DFT results

BaSrMn2O6 [Fm-3m] by MACE-MPA-0 (machine-learned potential) (remark: not the ground state) => longitudinal speed of sound in a polycrystal 6.027 km/s, transverse speed of sound in a polycrystal 3.717 km/s, elastic Debye temperature 527.6 K
Al₂Ir [#123], +3% (001) biaxial strain by r2SCAN meta-GGA => density of states within about 0.2 eV of the Fermi level 0.279 states/eV per atom, mean Fermi velocity 9.186 10⁵ m/s
Y2Ni12As7 [P-6] by DFT (PBE) => largest spin moment on one atom 0.000 μB
Ge4SSe3 [Pm], +2% uniaxial strain along [100], other dimensions held by rev-vdW-DF2 => energy relative to the unstrained cell 0.942 meV/atom, uniaxial stress, positive in tension 0.691 GPa
MgO2 [Pa-3] by DFT-LDA (remark: without LO-TO splitting) => highest zone-center phonon frequency 929 cm-1
InAu3O2 [Pmma] by MACE-MPA-0 (machine-learned potential) (remark: without LO-TO splitting) => highest zone-center phonon frequency 480 cm-1
Al₂Ga₂NP₃ [#42] by PET-MAD-S 1.6 (machine-learned potential) => energy relative to the C2 order -0.183 meV/atom
MoRu₅ [#164], cell parameters taken from Ru₅Co by DFT (PBEsol) => density of states within about 0.4 eV of the Fermi level 0.826 states/eV per atom
germanium(II) sulfide, atomically thin sheet, uniaxial Δa/a0 = +1.5%, with a the shortest lattice vector by SevenNet-0 (machine-learned potential) => energy relative to the unstrained cell 0.356 meV/atom, uniaxial stress, positive in tension 0.186 N/m
FeRhPtAl [Pmmm] by DFT (PBEsol) => volume 13.5 Å³/atom
yttrium(III) oxide [#60], cell parameters taken from In₂O₃ by DFT (PBEsol) => calculated band gap 4.41 eV; vs experiment: unstrained Y2O3 (Ia-3): band gap 5.6 eV (approximate value)
BiSb₃Se₃Te₃ [#8] by HSE03 => calculated smallest direct gap 0.261 eV
Al₂CoRh [#123], +1.5% uniaxial strain parallel to [100] by DFT (PBE) => lowest optical phonon at the zone centre (negative if imaginary) 153.4 cm⁻¹
barium manganese arsenide [#139], under an applied pressure of 20 GPa by SCAN => net magnetic moment 0.82 μB/atom
Au2WS4 [C2/m] by DFT-LDA => density of states within about 0.4 eV of the Fermi level 0.321 states/eV per atom
HgMnS₂ [#8], -0.8% (001) biaxial strain by MACE-MPA-0 (machine-learned potential) => volume 24.5 Å³/atom
PbZrO3 [I4/m], on the lattice of PbTiO3 by DFT (PBEsol) => calculated smallest direct gap 1.882 eV
copper monoselenide [#186] by r2SCAN+D3(BJ) => formation energy -0.14 eV/atom; vs experiment: CuSe (P63/mmc): formation enthalpy -41 kJ/mol, or -0.21 eV/atom (298 K, thermochemical tables)
Cd₅S₃Se₂ [#160] by HSEsol => calculated band gap 1.58 eV
Te2MoO9 [P-3m1], at 6 GPa by HSE06@PBE => calculated band gap 2.39 eV
BGaO₂S [#46], under +1.2% shear between [010] and [001] by DFT (PBEsol) => energy relative to the unstrained cell 0.099 meV/atom, shear stress 0.208 GPa
GaIn₅N₆ [#8], +0.8% uniaxial strain parallel to [001] by MACE-MPA-0 (machine-learned potential) => energy relative to the unstrained cell 0.423 meV/atom, uniaxial stress, positive in tension 1.112 GPa
AlBNP [#156] by PBE+SOC => calculated band gap 1.29 eV
HfO₅W [#31], ε_biax = +2% in the (010) plane, all other strains zero by DFT (PBE) => mean distance to the nearest neighbour 1.917 Å, shortest distance from Hf to its first shell of neighbours 1.990 Å, longest distance from Hf to its first shell of neighbours 2.233 Å
Cd₄O₇RbV [#186] by PBE+U => formation energy -1.57 eV/atom
InAl3N4 [Pm], +3% biaxial strain in the (001) plane by DFT (PBE) => mean electron effective mass 0.22 m_e
HfNbO₆Sn [#44] by DFT (PBE) => density 8.123 g/cm³, mean distance to the nearest neighbour 2.167 Å, lattice constant a 3.597 Å, lattice constant b 5.128 Å, lattice constant c 10.77 Å, mean distance from the Sn site to its 8 nearest neighbours 2.251 Å
AlGaSb₂ [#160], +1% (0001) biaxial strain by PET-MAD-S 1.6 (machine-learned potential) => energy relative to the unstrained cell 1.932 meV/atom, mean in-plane stress, positive in tension 1.047 GPa
Al₂Ga₃InP₆ [#156] by GFN1-xTB (tight binding) => elastic constant C44 30.59 GPa, Poisson's ratio (Hill average) 0.294, Vickers hardness (empirical estimate) 5.113 GPa, longitudinal speed of sound in a polycrystal 5.790 km/s, transverse speed of sound in a polycrystal 3.128 km/s, elastic Debye temperature 367.9 K
HfZr2Ti2N5 [R3m], +1.5% biaxial strain in the (0001) plane, other dimensions held by DFT (PBEsol) (remark: doubtful) => energy relative to the unstrained cell 9.181 meV/atom
2H-tungsten telluride by HSE06@PBE => calculated band gap 1.18 eV; vs experiment: WTe2 (1T'): band gap 0.06 eV (monolayer, film, epitaxial, approximate, spin-orbit gap, STS and ARPES)
ScYAlN3 [I4mm], on the lattice of ScInAlN3 by DFT (PBE) => mean distance to the nearest neighbour 2.051 Å, mean distance from the Y site to its 6 nearest neighbours 2.278 Å